Ba1 Cl1 Cs1 I2 [P4/mmm] was studied in HSE06@PBE, where its calculated band-gap energy equals 4.60 eV.
Al1 In4 P5 [Cm] (-2.25% [010] uniaxial strain, lateral dimensions fixed) was studied in DFT-PBEsol, where its harmonic mean of the directional hole effective masses equals 0.187 m0, its E_strain equals 4.975 meV/atom and its σ (uniaxial, tension positive) equals -2.925 GPa.
O6 Sn1 Sr2 Zr1 [P4/m] (+1% biaxial strain in (110), no Poisson relaxation) was studied in DFT-PBEsol, where its harmonic mean of the directional hole effective masses equals 1.148 m0, its E_strain equals 2.970 meV/atom and its mean in-plane stress (negative in compression) equals 3.796 GPa.
Within DFT-PBE, C1 N2 Ta6 [P312] ((10-10) biaxial strain, ε = -1.6%) is found to have a V/N of 13.3 Å3/atom.
Within DFT-PBEsol, Ag1 Al1 Ca1 Li1 [F-43m] is found to have an elastic stiffness constant C44 of 17.55 GPa, a VRH Poisson's ratio of 0.368, a longitudinal wave speed cL in a polycrystal of 4.100 km/s, a polycrystalline transverse sound velocity of 1.873 km/s and a Debye temperature from elastic constants of 234.2 K.
Ag1 Cu2 Ti1 [F-43m] was studied in DFT-r2SCAN (remark: doubtful: it includes the strain energy of another functional's geometry), where its ΔHf equals 0.10 eV atom⁻¹.
Within PET-OMAD-S (machine-learned potential), As1 B2 Sb1 [P3m1] ((0001) biaxial strain, ε = -2.4%) is found to have an E_strain of 15.70 meV/atom and a mean in-plane stress (negative in compression) of -7.076 GPa.
La1 Lu1 O3 [P2₁/m] ((100) biaxial strain, ε = +2.4%) was studied in rSCAN, where its calculated band-gap energy equals 4.18 eV. When La1 Lu1 O3 (Pnma) is measured, the optical gap is 5.6 eV (at an unstated temperature, on a single crystal).
Within DFT-PBE, Fe1 O3 Sb1 [R3m] (+0.75% [0001] uniaxial strain) is found to have a V/N of 13.6 Å3/atom.
Within PET-OMat-S (machine-learned potential), Mg1 S1 Se1 Zn1 [Pmm2] (-1% [001] uniaxial strain) is found to have an E_strain of 0.274 meV/atom and a σ (uniaxial, tension positive) of -0.384 GPa.
Se1 Te1 [P4/mmm] was studied in BLYP, where its density of electronic states g(E) within roughly 0.4 eV on either side of the Fermi level equals 0.616 states/eV per atom.
Within DFT-PBEsol, Si4 Ta1 Ti2 V1 [Pmmm] is found to have a maximum distance from Ta to its first-shell neighbors of 2.879 Å.